Simulation summary

monoclinic rubidium copper tin oxide Rb3CuSnO5 in P2_1/m, #11 was studied in r2SCAN+rVV10, where its net moment equals 0.00 μB/atom.
MgMn4Se5 in I-4 was studied in r2SCAN+rVV10, where its net moment equals 0.00 μB/atom.
Within r²SCAN, tetragonal barium aluminum germanide BaAl2Ge4 in I4/mmm, #139 is found to have a net moment of 0.00 μB/atom.
Within r²SCAN, hexagonal Zr2TcFe3 intermetallic in P6_3/mmc, #194 is found to have a net moment of 0.00 μB/atom.
Within G0W0 with spin-orbit coupling, tetragonal strontium mercury fluoride Sr2HgF6 in I4/mmm, #139 is found to have a calculated band gap of 5.68 eV.
monoclinic Cs2S2O7 in C2, #5 was studied in r²SCAN, where its volume equals 20.9 Å³/atom.
Within rev-vdW-DF2, triclinic TlAs4O6F in P1, #1 is found to have a volume of 18.5 Å³/atom.
Within PBE, monoclinic MgScO(BO3) in Cm, #8 is found to have a volume of 10.4 Å³/atom.
triclinic LiGaBO3 in P-1, #2 was studied in HSE06, where its energy of formation equals -2.24 eV/atom.
ramsdellite TiO2 in Pnma, #62 was studied in r2SCANh, where its calculated least direct gap equals 3.97 eV, its density equals 3.93 g/cm³ and its energy above competing phases equals 61 meV/atom. In the lab, TiO2 (Pnma) shows a density of 3.87 g/cm³ (TiO2-R (ramsdellite)). In the lab, TiO2 (anatase, I41/amd) shows a smallest direct gap of 3.98 eV (experiment quoted from earlier work).
Within r2SCAN+rVV10, tetragonal LaTeCl in P4/nmm, #129 is found to have a density of 5.89 g/cm³, an energy above competing phases of -40 meV/atom and a cohesive energy of 5.05 eV/atom.
Within r2SCAN+U, orthorhombic LiAg2BiNiO5 in Cmcm, #63 is found to have an energy of formation of -1.03 eV/atom.
Within r2SCAN+rVV10, monoclinic lead oxide Pb3O4 in C2/m, #12 is found to have a volume of 16.9 Å³/atom. Experiment gives Pb3O4 (Pbam) a volume of 18.19 Å³/atom (180 K, diffraction).
Within PBE, cubic Ni9Se6S2 in Fm-3m, #225 is found to have a volume of 16.6 Å³/atom.
antiperovskite Sc3SnC was studied in r²SCAN, where its density equals 4.77 g/cm³, its cohesive energy equals 5.49 eV/atom and its states at Fermi level equals 0.51 per eV per atom.
K2CuFeCl6 in P4/mnc was studied in r2SCAN+rVV10, where its volume equals 22.6 Å³/atom.